Calculated properties

formula	symmetry	system	method	remark	atomic volume [Å^3/atom]	experiment
CaMg$_{3}$As$_{2}$N$_{6}$	P1, No. 1	-	r²SCAN	-	12.7	-
Br$_6$K$_2$LaRb	R3	+0.5% (0001) biaxial strain	r²SCAN	-	41.9	-
L12 TiPd$_{3}$	-	+1% biaxial strain in the (001) plane	r²SCAN	-	14.9	unstrained TiPd3 (Pm-3m): volume 13.94 Å³/atom (diffraction)
Sr$_{2}$SnO$_{2}$SeS	Cm, No. 8	+0.5% biaxial strain in the (100) plane	PBEsol	-	20.4	-
FeCoSn$_{4}$	I422, No. 97	-	PBEsol	-	17.9	-
LaIBr$_{2}$	Cmc2$_{1}$, No. 36	-	r2SCAN+D3(BJ)	-	34.7	-
AgCu$_{2}$Al	I$\bar{4}$m2, No. 119	-	EAM (force field)	-	14.7	-
Au$_{2}$SiSe$_{3}$	Cmc2$_{1}$, No. 36	-	r2SCAN+D3(BJ)	-	25.0	-
TiV2MoS6	R3	-	r²SCAN	-	16.4	-
Mg5NbO6	C2/m	-	r2SCAN+rVV10	doubtful: a missing or small moment may come from starting with too little spin, or none	9.7	-
SrMgPtGe$_{2}$	I$\bar{4}$m2, No. 119	-	PBEsol	-	20.1	-
Ag$_{2}$SiTeO$_{6}$	R3, No. 146	-	HSE06	-	12.4	-